Simulation summary

| crystal | symmetry | theory | remark | result | lab value |
|---|---|---|---|---|---|
| TiGeTe4 | Cmc21 | hybrid DFT (HSE06) | - | calculated direct band gap 0.78 eV | - |
| orthorhombic LiBiO₂ | Ibam, orthorhombic | hybrid DFT (HSE06) | - | calculated direct band gap 3.17 eV; calculated band gap with SOC 2.98 eV | - |
| tetragonal Cs₃MgF₅ | I4/mcm, tetragonal | hybrid DFT (HSE06) | - | calculated direct band gap 7.06 eV | - |
| GeNb2O6 | C2/c | hybrid DFT (HSE06) | - | calculated direct band gap 2.95 eV; density ρ 5.18 g/cm³; formation energy with respect to competing phases 38 meV per atom | - |
| trigonal Sn₂Sb₂Se₅ | P3̄m1, trigonal | HSE06+D3 | - | calculated direct band gap 0.27 eV; calculated band gap with SOC 0.20 eV; density ρ 6.27 g/cm³; formation energy with respect to competing phases 35 meV per atom | - |
| monoclinic Cs₁₆Hg₇SnI₈Br₂₄ | Cm, monoclinic | hybrid DFT (HSE06) | - | calculated direct band gap 2.81 eV; calculated band gap with SOC 2.71 eV; density ρ 4.15 g/cm³; formation energy with respect to competing phases 9 meV per atom | - |
| orthorhombic Bi₃B₅O₁₂ | Pnma, orthorhombic | hybrid DFT (HSE06) | - | calculated direct band gap 4.91 eV | - |
| tetragonal Zn₂SiS₄ | I4̄2m, tetragonal | hybrid DFT (HSE06) | - | calculated direct band gap 4.28 eV; density ρ 3.23 g/cm³; formation energy with respect to competing phases 18 meV per atom | - |
| monoclinic Sr₂Sc₂O₅ | C2/m, monoclinic | hybrid DFT (HSE06) | - | calculated direct band gap 5.29 eV | - |
| orthorhombic Mn₂VO₅ | Pnma, orthorhombic | hybrid DFT (HSE06) | - | calculated direct band gap 2.71 eV; density ρ 4.09 g/cm³; formation energy with respect to competing phases 29 meV per atom | - |
| Ca2CoNbO6 | P21/c | r2SCAN+U | - | calculated direct band gap 2.38 eV; calculated band gap with SOC 2.32 eV | - |
| monoclinic GeSiTe₃ | P2₁/c, monoclinic | DFT (r2SCAN) | - | calculated direct band gap 1.38 eV | - |
| CuAu-ordered AgInSe2 | P-4m2 | hybrid DFT (HSE06) | - | calculated direct band gap 0.71 eV; calculated band gap with SOC 0.62 eV | AgInSe2 (I-42d): band gap 1.18 eV; AgInSe2 (chalcopyrite, I-42d): band gap 1.24 eV (direct) |
| rhombohedral Bi₂MgSnO₆ | R3, rhombohedral | hybrid DFT (HSE06) | - | calculated direct band gap 4.59 eV; calculated band gap with SOC 3.97 eV; density ρ 8.10 g/cm³; formation energy with respect to competing phases 41 meV per atom | - |
| orthorhombic BaErCuS₃ | Cmcm, orthorhombic | hybrid DFT (HSE06) | 4f levels left out | calculated direct band gap 2.32 eV | - |
| orthorhombic Y₂(SeO₄)₃ | Pbcn, orthorhombic | hybrid DFT (HSE06) | - | calculated direct band gap 6.34 eV; calculated band gap with SOC 6.34 eV | - |
| CuAlSeS | I212121 | r2SCANh | - | calculated direct band gap 2.57 eV; calculated band gap with SOC 2.56 eV; density ρ 4.20 g/cm³; formation energy with respect to competing phases 9 meV per atom | - |
| beta-GaO(OH) | Pmn21 | HSE06+D3 | - | calculated direct band gap 5.42 eV; calculated band gap with SOC 5.42 eV; density ρ 5.51 g/cm³; formation energy with respect to competing phases 13 meV per atom | GaO(OH) (orthorhombic, Pnma): density 5.2 g/cm³; GaO(OH) (Pnma): band gap 4.9 eV (nanostructure, UV-vis absorption); GaO(OH) (α, Pnma): optical gap 5.27 eV (direct allowed transition, sol-gel dip-coated film on quartz, UV-VIS absorption) |
| MgCd3O4 | P-43m | hybrid DFT (HSE06) | - | calculated direct band gap 1.83 eV; density ρ 5.86 g/cm³; formation energy with respect to competing phases 61 meV per atom | - |
| cubic BaSrHfZrO₆ | F4̄3m, cubic | hybrid DFT (HSE06) | - | calculated direct band gap 5.00 eV; calculated band gap with SOC 4.95 eV | - |
| LuBiS3 | Pnma | hybrid DFT (HSE06) | - | calculated direct band gap 2.71 eV; calculated band gap with SOC 1.87 eV | - |
| 4H-BaMnO₃ | - | hybrid DFT (HSE06) | - | calculated direct band gap 3.42 eV | - |
| monoclinic Sn₄SI₆ | C2/m, monoclinic | hybrid DFT (HSE06) | - | calculated direct band gap 1.83 eV | - |
| trigonal Li₃LaAs₂ | P3̄m1, trigonal | r2SCANh | - | calculated direct band gap 1.61 eV; calculated band gap with SOC 1.08 eV; density ρ 4.45 g/cm³; formation energy with respect to competing phases -19 meV per atom | - |
| orthorhombic KBa₂As₅ | Cmc2₁, orthorhombic | hybrid DFT (HSE06) | - | calculated direct band gap 1.16 eV; calculated band gap with SOC 0.73 eV | - |
| trigonal CdZn₄Te₅ | P3m1, trigonal | r2SCAN+rVV10 | - | calculated direct band gap 1.42 eV | - |
| monoclinic Na₃Fe₄CrO₉ | C2/c, monoclinic | r2SCAN+rVV10 | - | calculated direct band gap 1.89 eV | - |
| FeSi-type RuSi | P2₁3, cubic | r2SCANh | - | calculated direct band gap 0.83 eV; calculated band gap with SOC 0.64 eV; density ρ 8.32 g/cm³; formation energy with respect to competing phases -93 meV per atom | band gap 0.26 eV (electrical transport), density 8.25 g/cm³ (FeSi type) |
| monoclinic Lu₂Ge₂O₇ | C2/m, monoclinic | hybrid DFT (HSE06) | - | calculated direct band gap 5.68 eV; calculated band gap with SOC 5.67 eV | - |
| monoclinic Ag₂CdGeSeS₃ | Cm, monoclinic | hybrid DFT (HSE06) | - | calculated direct band gap 1.42 eV; calculated band gap with SOC 1.40 eV; density ρ 4.97 g/cm³; formation energy with respect to competing phases 14 meV per atom | - |
| cubic SrGeO₃ | Pm3̄m, cubic | r2SCANh | - | calculated direct band gap 2.72 eV; calculated band gap with SOC 1.98 eV; density ρ 6.35 g/cm³; formation energy with respect to competing phases 81 meV per atom | smallest direct gap 3.5 eV (cubic perovskite), band gap 2.7 eV (cubic perovskite); SrGeO3 (triclinic, P-1): density 4.47 g/cm³ (direct density measurement) |
| trigonal Zn₄MnS₅ | P3m1, trigonal | hybrid DFT (HSE06) | - | calculated direct band gap 3.12 eV | - |